First-principles data

Calculations on anatase (titania) with PBEsol+D3(BJ) yield an ε_s of 47.3. As measured, it has a static permittivity of 31 (anatase, average over directions).
Calculations on HfO2 [P42/nmc] (+1.6% uniaxial strain along [100]) with DFT-PBEsol (remark: without LO-TO splitting) yield a highest phonon wavenumber at q = 0 (without LO–TO splitting) of 660 cm^-1. In the lab, unstrained HfO2 (P21/c) shows a highest zone-centre phonon of 773 cm⁻¹ (Raman scattering).
With DFT-PBE, we obtain for β-cobalt aluminide (ε_biax = -0.5% in the (001) plane) (remark: without LO-TO splitting) a highest phonon wavenumber at q = 0 (without LO–TO splitting) of 331 cm^-1.
Calculations on ZnHg3Te4 [Cm] with Stillinger-Weber (force field) yield a B_0 of 45 GPa.
Calculations on layered perovskite Li2La2Ti3O10 (P = 4 GPa) with DFT-PBEsol yield a volume change of -3.302 %.
Calculations on ordered In0.25Ga0.75Se0.75S0.25 [P3m1, No. 156] with DFT (LDA) (remark: doubtful: it includes the strain energy of another functional's geometry) yield an enthalpy of formation of -0.54 eV/atom.
With PBE+U, we obtain for SrMnV2O8 [P21/m] a maximum spin magnetic moment on a single atom of 3.010 Bohr magnetons.
With GLLB-SC, we obtain for ordered Ga0.5Al0.5N [P3m1, No. 156] (+1% strain applied along the [1-100] axis) an average electron effective mass of 0.25 mₑ.
With DFT-PBEsol, we obtain for HfSnO4 [Cmmm, No. 65] (ε_biax = -1.5% in the (001) plane) a frequency of the lowest Γ-point optical mode (negative values denote imaginary frequencies) of 97.93 cm^-1 and an average electronic part of the relative permittivity of 4.509.
Calculations on Ru4Ir3 [P3m1, No. 156] (+1.5% strain applied along the [11-20] axis) with DFT-PBEsol yield a lattice parameter a of 2.709 angstrom, a cell parameter along the c axis of 30.02 angstrom, a D_calc of 16.91 g/cc, an average nearest-neighbour interatomic distance of 2.631 angstrom, a smallest first-neighbour distance of iridium of 2.637 angstrom and a maximum first-shell Ir–neighbour separation r_max of 2.748 angstrom.
Calculations on marcasite-type ruthenium diarsenide (ε_biax = +2.4% in the (001) plane) with HSE06@PBE yield a theoretical band gap of 0.98 eV. In the lab, unstrained RuAs2 (Pnnm) shows a band gap of 0.69 eV (powder, temperature-dependent resistivity).
With DFT (LDA), we obtain for Ni9Sn2Sb [I4/mmm, No. 139] (+1.5% strain applied along the [100] axis) (remark: doubtful: the average over energy may be far from the value at the Fermi level itself, and can even change the other way) a density of electronic states g(E) within roughly 0.4 eV on either side of the Fermi level of 0.900 states/eV per atom.
With DFT-PBEsol, we obtain for Heusler LiPd2Ge a lattice parameter a of 6.001 angstrom, a D_calc of 8.989 g/cc and an average nearest-neighbour interatomic distance of 2.598 angstrom. In the lab, it shows a = 6.008 Å (Heusler L21, 300 K, powder XRD).
Calculations on Cu2Nb4O11 [C2/m, No. 12] with SevenNet-0+D3(BJ) (machine-learned potential) yield an enthalpy of formation of -2.08 eV/atom.
With DFT (LDA), we obtain for a sheet of Bi2Sb2Te3Se3 (+1.6% biaxial strain in its plane) a theoretical band gap of 0.32 eV.
With DFT-PBEsol, we obtain for InGaZnO4 (IGZO) [R3m, No. 160] (ε_biax = -1% in the (0001) plane) a relative change in the (0001) interplanar spacing of 0.959 %.
With LAK, we obtain for NbMoO5 [Amm2, No. 38] (P = 8 GPa) a magnetic moment per atom of 0.14 μB/atom.
Calculations on Sc3InN4 [C2/c] with DFT-PBE yield a D_calc of 5.325 g/cc, an average nearest-neighbour interatomic distance of 2.234 angstrom, a lattice parameter a of 11.16 angstrom, a cell parameter along the b axis of 6.466 angstrom, a cell parameter along the c axis of 5.601 angstrom and a β (conventional cell) of 109.4 °.
Calculations on BaMgAsCl [P4/nmm, No. 129] with DFT-PBEsol yield a lattice parameter a of 5.138 angstrom, a cell parameter along the c axis of 8.741 angstrom, a D_calc of 3.914 g/cc and an average nearest-neighbour interatomic distance of 2.690 angstrom.
With DFT (r2SCAN), we obtain for CdHgSSe [R3m] a cell volume per atom of 27.5 Å³ per atom.
Calculations on ordered Sn0.4Si0.1Ge0.5 [Imm2, No. 44] with GFN1-xTB (tight binding) (remark: without LO-TO splitting) yield a highest phonon wavenumber at q = 0 (without LO–TO splitting) of 334 cm^-1.
Calculations on LaYAl2O6 [P4/mmm, No. 123] (P = 7.5 GPa) with HSE06@PBE yield a theoretical band gap of 4.90 eV.
Calculations on rutile germanium oxide [P42/mnm, No. 136] (ε_biax = -1.5% in the (001) plane) with DFT-PBE yield a lattice parameter a of 4.419 angstrom, a cell parameter along the c axis of 2.936 angstrom, a D_calc of 6.061 g/cc, an average nearest-neighbour interatomic distance of 1.904 angstrom, a smallest first-neighbour distance of germanium of 1.904 angstrom and a maximum first-shell Ge–neighbour separation r_max of 1.912 angstrom. When unstrained GeO2 (P42/mnm) is measured, a = 4.396 Å (298 K, X-ray powder diffraction). When unstrained GeO2 (α, tetragonal, P42/mnm) is measured, the density is 6.239 g/cm³ (293 K).
With DFT-PBE, we obtain for antifluorite magnesium plumbide (-1% strain applied along the [110] axis) a cell volume per atom of 27.7 Å³ per atom. Experiment gives unstrained Mg2Pb (Fm-3m) a volume of 26.38 Å³/atom (293 K, diffraction).
With HSE06@PBE, we obtain for LiNbO2 (lithium niobite) [P63/mmc, No. 194] a theoretical band gap of 2.41 eV.
Calculations on ZrNbN2 [P4/mmm] with DFT-PBEsol yield a cell volume per atom of 11.2 Å³ per atom.
Calculations on NiPd [P4/nmm, No. 129] with DFT-PBEsol (remark: without LO-TO splitting) yield a highest phonon wavenumber at q = 0 (without LO–TO splitting) of 263 cm^-1.
With DFT-PBE, we obtain for 2H-gallium antimonide (remark: doubtful: so small a gap may close between the k-points) a theoretical band gap of 0.05 eV. In the lab, GaSb (P63mc) shows a band gap of 0.84 eV (nanostructure, monochromated valence EELS onset).
With DFT (r2SCAN), we obtain for LiPb2ReO6 [Fm-3m, No. 225] a D_calc of 9.409 g/cc, an average nearest-neighbour interatomic distance of 2.081 angstrom, a lattice parameter a of 7.919 angstrom and a mean bond length between the Pb site and its 12 nearest neighbours of 2.802 angstrom.
Calculations on ordered Cd0.8Hg0.2S [P3m1, No. 156] with DFT-PBEsol yield a hole eff. mass (directional harmonic avg.) of 0.254 mₑ.
With DFT-PBE, we obtain for CoNiB2 [Amm2, No. 38] an enthalpy of formation of -0.31 eV/atom.
With DFT-PBEsol, we obtain for VPt7Si5Ge3 [Pm, No. 6] an enthalpy of formation of -0.59 eV/atom.